DFT results

Task: estimate the DFT (r2SCAN) result for As2Ni5O12 (C2/m, No. 12).
Answer: bulk modulus B 119 GPa

Q: What does DFT (r2SCAN) give for H6Li2Pt (Fm-3m, No. 225)?
A: The bulk modulus B is 33 GPa.

Q: What does DFT (r2SCAN) give for CuGe2P3 (Cc, No. 9)?
A: The bulk modulus B is 90 GPa.
In experiments on CuGe2P3 (alloy, F-43m), the bulk modulus is 86.7 GPa.

Q: What does DFT (r2SCAN) give for stannite Cu2GeS4Zn?
A: The bulk modulus B is 83 GPa.

Task: estimate the r2SCAN+U result for FeIrO4 (Cmmm, No. 65).
Answer: bulk modulus B 225 GPa

Q: What does DFT (r2SCAN) give for NiSiTh (I41md, No. 109)?
A: The bulk modulus B is 128 GPa.

Q: What does r2SCAN+U give for FeO8W2Y (P-1, No. 2)?
A: The bulk modulus B is 152 GPa.

Q: What does DFT (r2SCAN) give for AlC3Ta4 MAX phase?
A: The bulk modulus B is 248 GPa.
In experiments on AlC3Ta4 (P63/mmc), the bulk modulus is 260 GPa.

Q: What does DFT (r2SCAN) give for C2Hf3O (C2/m, No. 12)?
A: The bulk modulus B is 231 GPa.

Task: estimate the DFT (r2SCAN) result for GaNi2Pt (P4/mmm, No. 123).
Answer: bulk modulus B 212 GPa

Q: What does DFT (r2SCAN) give for Pd2Ti3 (I4/mmm, No. 139)?
A: The bulk modulus B is 151 GPa.

Q: What does DFT (r2SCAN) give for ZnHfN2 (P3m1)?
A: The bulk modulus B is 200 GPa.

Task: estimate the DFT (r2SCAN) result for AsBeLiO4 (I-4, No. 82).
Answer: bulk modulus B 73 GPa

Q: What does DFT (r2SCAN) give for Mn4OsV5 (P4/mmm, No. 123)?
A: The bulk modulus B is 111 GPa.

Task: estimate the DFT (r2SCAN) result for Ba2O7P2 (Pnma, No. 62).
Answer: bulk modulus B 59 GPa

Task: estimate the r2SCAN+rVV10 result for As2BaNa4 (R-3m, No. 166).
Answer: bulk modulus B 30 GPa